Y4N3 [Pm-3m] by PBEsol -> room-temperature resistivity 32.2 uOhm cm
HfPdAuGa [F-43m] by PBEsol -> heat of formation -0.58 eV atom⁻¹
zinc blende GaN, at 12 GPa by HSE06 -> theoretical band gap Eg 3.41 eV; vs experimental value: GaN (cubic, F-43m) at ambient pressure: band gap 3.3 eV
SnCuZr6 [Pm-3] by LDA -> heat of formation -0.23 eV atom⁻¹
AgCu3Ti2 [P-6m2] by HSE06 -> theoretical band gap Eg 0.00 eV
Mo4Mn [R-3m] by PET-OMat-S (machine-learned potential) (remark: not the ground state) -> B0 220 GPa
SnCaO3 [Cmcm], +2% [100] uniaxial strain by r2SCAN0 -> theoretical minimum direct band gap 5.267 eV
Ga2CuAgSe4 [I-4], at 4 GPa by r²SCAN (remark: without LO-TO splitting) -> highest-frequency Γ mode without LO–TO splitting 270 cm^-1
L10 NiFe [P4/mmm], +2.4% shear strain between [001] and [100] by MS1 -> net magnetization 1.71 μ_B/atom; vs experimental value: unstrained Fe0.5Ni0.5 (alloy, Fm-3m): saturation moment per atom 1.65 μB (magnetisation)
SnSiGe2 [Pmn21] by r²SCAN -> avg. distance from Si to its 4 NNs 2.472 Å
ZnAu2Sc3 [P4/mmm] by HSE06 -> B0 94 GPa
Zn3Cd2MgTe6 [Pmm2] by PBEsol (remark: doubtful) -> total (electronic + ionic) dielectric constant 11.0
GeTe2 [Fdd2], +3% biaxial strain in the (001) plane by PET-OMat-S+D3(BJ) (machine-learned potential) -> cell volume per atom 36.3 Å³ per atom
pyrite-type GeN2 [Pa-3], at 5 GPa by DD-r2SCANH -> theoretical band gap Eg 4.33 eV
CoRbSe2 [I-4m2] by r²SCAN -> heat of formation -0.56 eV atom⁻¹
Ga2InP2Sb [Imm2], uniaxial strain ∥ [010]: -2.25%, transverse dimensions constant by r²SCAN -> energy relative to the unstrained structure 5.247 meV/atom, uniaxial stress σ (positive in tension) -3.089 GPa
AgK2As [Cmcm] by PBEsol -> heat of formation -0.37 eV atom⁻¹
rock salt ScS, uniaxial strain ∥ [001]: -2.25%, transverse dimensions constant by HSE06 -> theoretical band gap Eg 0.00 eV; vs experimental value: unstrained ScS (Fm-3m): band gap 0 eV (metallic, no gap)
PtSnS2Se2 [C2/m], +1.6% [001] uniaxial strain by HSE06+D3(BJ) -> theoretical minimum direct band gap 1.651 eV, energy relative to the unstrained structure 2.230 meV/atom, uniaxial stress σ (positive in tension) 2.087 GPa
hcp Cd [P63/mmc], at 1.5 GPa by optB86b-vdW -> product of resistivity and electron mean free path in the ab plane 12.73 10⁻¹⁶ Ω m², ρ × λ parallel to the c axis 11.04 10⁻¹⁶ Ω m²
Y3GdO4F4 [Cm] by SevenNet-0 (machine-learned potential) -> heat of formation -3.85 eV atom⁻¹
HgO [R3m], constrained to the CdO lattice by PBEsol+U -> density of states within about 0.2 eV of the Fermi energy 0.105 states/eV per atom
Cd4Mg3S5Se2 [R3m] by HSE06 -> theoretical minimum direct band gap 2.572 eV
NiAs-type BiRh by r²SCAN -> density of states within about 0.2 eV of the Fermi energy 0.575 states/eV per atom, average electron speed at the Fermi level 6.791 10⁵ m/s